Computed values

compound, symmetry, system, method, result, expt.
CuFe2Cr3S8, R-3m, transition: Néel, r²SCAN linear response, Curie-Weiss temperature from linear response -586 K, -
orthorhombic CePtIn4, Cmcm, -, r²SCAN, density ρ 9.23 g/cc; energy relative to competing phases 2 meV/atom; cohesive energy Ec 3.86 eV/atom; DOS at EF 0.36 per eV per atom, -
tetragonal CaIr2Ge2, I4/mmm, -, r²SCAN, ΔEf -0.74 eV/atom, -
tetragonal Li2TiBO5, P4/nmm, -, r²SCAN, largest atomic magnetic moment 0.19 μB; magnetization 0.14 T; magnitude of the spin polarization at the Fermi level 99 %; magnetic energy difference ΔE = E_other − EFM (lowest-energy other order) 11 meV per magnetic atom, -
monoclinic LiMn3Cr2O8, Cm, -, r²SCAN+U, density ρ 4.57 g/cc; energy relative to competing phases 15 meV/atom, -
hexagonal CePd3Al6, P6/mmm, -, PBE, largest atomic magnetic moment 0.55 μB; magnetization 0.05 T; magnitude of the spin polarization at the Fermi level 30 %; magnetic energy difference ΔE = E_other − EFM (lowest-energy other order) 1 meV per magnetic atom, -
Cu3TaTe4, P-43m, -, r²SCAN, magnetic moment per atom 0.00 μB per atom, -
tetragonal nickel(II) sulfide, P42/mmc, -, r²SCAN, ΔEf -0.45 eV/atom, NiS (α): formation enthalpy = -82 kJ/mol
hexagonal BaMgTl, P63/mmc, -, r²SCAN, magnetic moment per atom 0.00 μB per atom, -
hexagonal K2LiAlF6, P63mc, -, r²SCAN0, V/N 11.9 Å3/atom, K2LiAlF6 (Fm-3m): volume = 12.06 Å³/atom (diffraction)
tetragonal ordered Cs0.8Rb0.2Au, P4/m, -, PBE, magnetic moment per atom 0.00 μB per atom, -
orthorhombic LiEuO2, Pnma, -, PBEsol, PBEsol bandgap without the f bands for the valence state in the Hubbard-I approximation 4.3 eV, -
Rb3NiO4, I-42m, -, r²SCAN, largest atomic magnetic moment 2.13 μB; magnetization 0.00 T; magnetic energy difference ΔE = E_other − EFM (lowest-energy other order) -2 meV per magnetic atom, -
RbNiO3, P63/mmc, -, r²SCAN, calculated E_gap 0.00 eV, -
CsAg2F7, C2/c, no spin, r²SCAN, V/N 17.7 Å3/atom, -
LaMgSnBr, P-3m1, -, HSE06, calculated E_gap 0.92 eV, -
rhombohedral TmOF, -, -, PBEsol, V/N 12.2 Å3/atom, -
h-yttrium orthoferrite, P63/mmc, -, r²SCAN+U, V/N 12.6 Å3/atom, YFeO3 (Pnma): volume = 11.19 Å³/atom (diffraction)
monoclinic Fr5Co2O7, Pc, -, r²SCAN+U, ΔEf -1.21 eV/atom, -
triclinic Cs34Sr7S24, P1, -, r²SCAN, ΔEf -1.46 eV/atom, -
orthorhombic NdTl2, Imma, -, PBE, density ρ 10.40 g/cc; energy relative to competing phases 100 meV/atom; DOS at EF 0.82 per eV per atom, -
monoclinic Pb2Ni3O8, C2/m, -, r²SCAN+U, magnetic moment per atom 0.00 μB per atom, -
monoclinic Cs3BP2, C2/c, -, PBE, density ρ 3.28 g/cc; energy relative to competing phases 17 meV/atom; cohesive energy Ec 2.97 eV/atom, "Cs3BP2 (phase not stated): density = 3.548 g/cm³ (single crystal, calculated from X-ray cell)"
tetragonal ordered Mg0.8Cd0.2Te, I-4m2, -, HSE06, ΔEf -0.95 eV/atom, -